Computed values

hexagonal Sr2Mn2CuAs3 (space group P63/mmc) by HSE06 → calculated band gap 0.8 eV
monoclinic PbCuScS3 (space group C2/m) by HSE06 → calculated band gap 1.8 eV
tetragonal CuGaGe2P4 (space group I-42m) by HSE06 → calculated band gap 0.7 eV
CaGaCl3 (space group R-3) by HSE06 → calculated band gap 4.6 eV
LiMgHg5 (space group P4/mmm) by PBEsol → calculated band gap 0.0 eV
CsCl-type thallium bromide (space group Pm-3m) by DD-RSH-CAM with spin-orbit coupling → calculated band gap 2.2 eV [lab value: band gap = 2.68 eV]
Mg7Pd3 (space group P4/mbm) by r2SCAN → calculated band gap 0.0 eV
BaPtPH (space group P213) by HSE06 → calculated band gap 1.2 eV